Calculated properties

We ran HSE06 on O6SeSnZn (P312, no. 149) and found that its computed minimum direct energy gap is 3.032 eV.
We ran vdW-DF3-opt2 on Al4P3Sb (Amm2) (-1% uniaxial strain along [100]) and found that its computed minimum direct energy gap is 0.487 eV.
We ran evGW0@r2SCAN on As2B3Sb (I-4m2, no. 119) (-1% biaxial strain parallel to (001)) and found that its computed minimum direct energy gap is 1.666 eV.
When zinc blende cadmium sulfide (+2.4% strain along [111], no Poisson relaxation) is calculated with HSE06, the computed minimum direct energy gap is 1.702 eV. Measurements on unstrained CdS (F-43m) find a band gap of 2.5 eV.
We ran PBEsol on CuInSnTe4 (I-4, no. 82) (remark: doubtful: the gap is so narrow that the bands may be crossed or inverted) and found that its computed minimum direct energy gap is 0.053 eV.
When Na2InGaH4 (Amm2) is calculated with GW (G0W0 from r2SCAN), the computed minimum direct energy gap is 2.036 eV.
When KLi2Sb (Pmmn, no. 59) is calculated with PBEsol, the computed minimum direct energy gap is 0.914 eV.
We ran TPSSh on LaFClI (R3m) (+0.75% biaxial strain in the (0001) plane) and found that its computed minimum direct energy gap is 4.052 eV.
When In3N7Sc4 (R3m, no. 160) is calculated with HSE06, the computed minimum direct energy gap is 2.481 eV and the hole effective mass (harmonic mean over directions) is 0.415 m0.
We ran DD-r2SCANH+SOC on AgRbS2Zn (C2/c, no. 15) and found that its computed minimum direct energy gap is 2.792 eV. Measurements on AgRbS2Zn (alloy, I4/mmm) find a band gap of 2.05 eV (UV-vis diffuse reflectance).
We ran HSE06 on H6Rb3Rh (Fm-3m, no. 225) (-1.6% uniaxial strain parallel to [110]) and found that its computed minimum direct energy gap is 4.605 eV.
When AsCdGe2MgP3 (P1, no. 1) (+4.5% uniaxial strain parallel to [010]) is calculated with B1WC, the computed minimum direct energy gap is 1.694 eV.